Calculated properties

| crystal | space group | theory | remark | V/N [Å³ per atom] | experiment |
|---|---|---|---|---|---|
| Ag₄CuZn₅ | #123 | PET-MAD-S 1.6 (machine-learned potential) | - | 14.9 | - |
| CaMg₂Y₃ | #123 | PET-OMAD-S (machine-learned potential) | - | 29.5 | - |
| AsLa₂O₂PPd₂ | #99 | MACE-MPA-0 (machine-learned potential) | - | 18.0 | - |
| Pb2RuBiO6 | P21/c | HSE06 hybrid DFT | not the ground state | 14.5 | - |
| AuLa₄PbPt₂ | #25 | DFT (PBEsol) | - | 26.9 | - |
| CsF₂H₄K₅ | #12 | r2SCAN meta-GGA | - | 22.4 | - |
| W5MoAl2 | P-4m2 | PET-OMat-S (machine-learned potential) | - | 15.6 | - |
| BiMg₃Y₄ | #166 | PET-OMAD-S (machine-learned potential) | - | 26.5 | - |
| Bi₃S₆Sb | #36 | HSE06 hybrid DFT | - | 27.2 | - |
| GdPd₂Si₃ | #191 | SOGGA | - | 16.0 | - |
| V3Fe4Ga | Pmmm | PET-OMat-S (machine-learned potential) | - | 11.8 | - |
| Al₂Ba₃O₉Sn | #164 | DFT (PBEsol) | - | 12.5 | - |
| CHf₂N₃Ta₂ | #164 | r2SCAN+D3(BJ) | - | 11.1 | - |
| Te₄Ti₂Zr | #12 | PET-MAD-S 1.6 (machine-learned potential) | - | 26.1 | - |
| AsBaRu | #129 | DFT (PBEsol) | - | 27.7 | - |
| SiSe₂ (silicon(IV) selenide) | #115 | PET-OMat-S+D3(BJ) (machine-learned potential) | - | 24.1 | SiSe2 (Ibam): volume 28.25 Å³/atom (diffraction) |
| YVO₄ (yttrium vanadate) | #141 | r2SCAN meta-GGA | - | 13.3 | volume 13.28 Å³/atom (diffraction) |
| AlCu₂Ni | #160 | r2SCAN meta-GGA | - | 11.9 | - |
| HfMo₄Ta₅ | #123 | SevenNet-l3i5 (machine-learned potential) | - | 17.6 | - |
| AgCdInS₃ | #8 | DFT (PBEsol) | - | 24.2 | - |
| MnNi₄Pt₄ | #139 | SevenNet-0 (machine-learned potential) | - | 13.3 | - |
| Hf₆NiPtRh₈ | #139 | MACE-MPA-0 (machine-learned potential) | - | 16.3 | - |
| Cr₂O₆Y | #162 | r2SCAN meta-GGA | - | 11.2 | - |
| HfNb₂Ta₂ | #166 | r2SCAN meta-GGA | - | 18.7 | - |
| ordered CaSe₀.₈Te₀.₂ | #87 | HSE06 hybrid DFT | - | 27.5 | - |
| Cs₂S₂Se | #36 | HSE06 hybrid DFT | - | 36.7 | - |
| Zr5RuCo4 | P4/mmm | DFT (PBEsol) | - | 15.7 | - |
| Al₅Cd₆Ga₃Pt₂Sr₄ | #42 | r2SCAN meta-GGA | - | 22.9 | - |
| Co₇IrNi₂ | #12 | PET-OMat-S (machine-learned potential) | - | 11.3 | - |
| Ge₂HfO₈Zr | #2 | SevenNet-l3i5 (machine-learned potential) | - | 11.3 | - |
| ZrNbFe2P2 | Pmn21 | PET-OMat-S (machine-learned potential) | - | 13.4 | - |
| Pb₂S₂SnTe | #164 | SG4 | - | 27.1 | - |